DFT results

formula & space group & method & result & expt. \\
\hline
tetragonal AgCaF6In & P42nm & r2SCAN meta-GGA & electron mass (in the ab plane) 0.57 m_e; electron mass (along c) 0.55 m_e & - \\
orthorhombic N3ScTi2 & Immm & r2SCAN meta-GGA & field gradient Vzz (Sc) -1.54 ×10²¹ V/m²; field gradient's asymmetry (Sc) 0.14; quadrupole coupling size (Sc) 8.22 MHz; highest NQR line (Sc) 1.76 MHz; field gradient Vzz (Ti) 1.23 ×10²¹ V/m²; field gradient's asymmetry (Ti) 0.20 & - \\
trigonal NaO6TaTe & P-31c & r2SCAN meta-GGA & calculated least direct gap 3.25 eV; calculated band gap with spin-orbit coupling 3.11 eV & - \\
SrCaSn6 & P4/mmm & r2SCAN meta-GGA & nearest neighbours (Ca–Sn) 3.35 Å; nearest neighbours (Sn–Sn) 3.35 Å; nearest neighbours (Sr–Sn) 3.40 Å & - \\
K2Mg2SbAs & P4mm & r2SCAN meta-GGA & r2SCAN gap without the coupling 1.65 eV & - \\
NaHgAlCl6 & C2 & r²SCAN+rVV10 shifted to the HSE06 gap & refractive index at 589 nm (along b) 1.63; refractive index at 589 nm (at 25° from c) 1.63; refractive index at 589 nm (at 35° from a) 1.80 & - \\
orthorhombic AsK3Se4 & Pnma & r²SCAN+rVV10 & shear modulus 10.0 GPa; Young's modulus 25.2 GPa; Poisson ratio 0.26; density 3.39 g/cm³; hydrostatic bulk modulus 17.7 GPa; universal anisotropy index 0.40 & - \\
monoclinic Cr2TiV6 & C2/m & r2SCAN meta-GGA & mean Bader charge (Ti) 0.93 e; mean Bader charge (V) 0.10 e; mean Bader charge (Cr) -0.77 e & - \\
monoclinic AlBaBiO4 & P21/m & r²SCAN + SOC & valence spin splitting 0.00 meV; valence spin splitting coefficient α 0.00 eV Å; conduction spin splitting 0.00 meV; conduction spin splitting coefficient α 0.00 eV Å & - \\
ScZr2TiBi2 & I4mm & r2SCAN meta-GGA & states at Fermi level with spin-orbit coupling 0.81 per eV per atom & - \\
RbLaBe2F8 & R-3 & r2SCAN meta-GGA & electrons per atom (filled shells, F 2p) 5.6; band centre from the valence band top (filled shells, F 2p) -2.10 eV & - \\
orthorhombic Cu2F8NaSn & Cmmm & r2SCAN meta-GGA & magnetic moment 0.08 μB/atom & - \\
tetragonal Ag4In3SnSr2 & P-4m2 & r2SCAN meta-GGA & interband ε2 (0.5 eV) 97; interband ε2 (0.75 eV) 43; interband ε2 (1 eV) 29; interband ε2 (1.25 eV) 30; interband ε2 (1.5 eV) 24; interband ε2 (2 eV) 11 & - \\
triclinic Ag2BaSe3SiTe & P1 & r²SCAN+rVV10 shifted to the HSE06 gap & refractive index at long wavelengths 2.65; electronic permittivity 7.03; refractive index at 589 nm 2.93; birefringence at long wavelengths 0.193; birefringence at 589 nm 0.289; onset of direct absorption at 1 per μm 2.29 eV & - \\
tetragonal Mg4RhSc5 & P4/mmm & r2SCAN meta-GGA & interband ε2 (3 eV) 8.7; interband ε2 (5 eV) 7.4 & - \\
PtZr6N4 & Cmcm & r2SCAN meta-GGA & interband ε2 (3 eV) 7.9; interband ε2 (5 eV) 7.8 & - \\
Sc2AuZn & P4/mmm & r2SCAN meta-GGA & width of hyperbolic range 0.00 eV; mean interband ε2 from 800 to 2500 nm 37 & - \\
tetragonal Cu2TeY5 & I4/mcm & r2SCAN meta-GGA & field gradient Vzz (Cu) 3.17 ×10²¹ V/m²; field gradient's asymmetry (Cu) 0.55; quadrupole coupling size (Cu) 16.8 MHz; highest NQR line (Cu) 8.84 MHz; field gradient Vzz (Te) -2.03 ×10²¹ V/m²; field gradient's asymmetry (Te) 0.00 & - \\
monoclinic TaTe2 & C2/m & r²SCAN+rVV10 & mean Bader basin volume (Ta) 15.6 Å³; mean Bader basin volume (Te) 33.5 Å³ & - \\
orthorhombic NiPt2 & Pnma & r2SCAN meta-GGA & magnetic moment 0.56 μB/atom & - \\
Zr5AgGe3 & P63/mcm & r2SCAN meta-GGA & mean Bader charge (Zr) 1.16 e; mean Bader charge (Ag) -0.79 e; mean Bader charge (Ge) -1.67 e & - \\
orthorhombic GePTe & Pnna & HSE06 hybrid DFT & calculated band gap 1.60 eV & - \\
orthorhombic Cu2S & Imm2 & HSE06 hybrid DFT & calculated least direct gap 0.39 eV; calculated band gap with spin-orbit coupling 0.39 eV; calculated least direct gap with spin-orbit coupling 0.39 eV & Cu2S (P21/c): band gap = 1.2 eV (indirect); Cu2S (monoclinic low chalcocite, P21/c): smallest direct gap = 1.28 eV (nanostructure, film, UV-visible reflectance) \\
trigonal Bi2Li3Tb & P-3m1 & r2SCAN meta-GGA & mean Bader charge (Li) 0.86 e; mean Bader charge (Tb) 1.61 e; mean Bader charge (Bi) -2.09 e & - \\